First-principles data

With MACE-MPA-0+D3(BJ) (machine-learned potential), we obtain for magnesium aluminate spinel (Fd3̄m) a mean atomic volume of 9.5 Å3/atom. Measurements on MgAl2O4 (Fd-3m) find a volume of 9.42 Å³/atom (diffraction). Calculations on Cd3 S2 Te2 Zn1 (Cmm2) with PET-MAD-S 1.6 (machine-learned potential) yield a mean atomic volume of 28.4 Å3/atom. Calculations on Mo2 Re1 (Fmmm) with vdW-DF-cx yield a mean atomic volume of 15.3 Å3/atom. With SevenNet-0 (machine-learned potential), we obtain for In2AlGaO6 (R3) a mean atomic volume of 11.3 Å3/atom.